First-principles data

At the DFT-PBEsol level, monoclinic gallium(III) sulfide (+2.4% biaxial strain in the (001) plane) shows an energy relative to the unstrained cell of 4.646 meV/atom and a mean in-plane stress, positive in tension of 1.339 GPa. According to rVV10, Bi3F4S4Sb [Pm] has a formation energy of -1.4 eV per atom. At the DFT-r2SCAN level, Al4ScTi2 [I4/mmm] shows a resistivity from phonons at 300 K (in the basal plane) of 34.56 μΩ cm, a resistivity from phonons at 300 K (along c) of 21.78 μΩ cm, an electron-phonon coupling constant λ of 0.348 and an electrons' mean free path at 300 K of 5.245 nm. Experimentally, unstrained SrFeO3 (Pm-3m) has a saturation moment per atom of 0.7 μB (in a saturating field, 4 K, pulsed-field magnetization along [111]). According to DFT-HSE06, cubic strontium ferrate(IV) (+3% uniaxial strain along [001]) has a net magnetic moment of 0.8 μB per atom.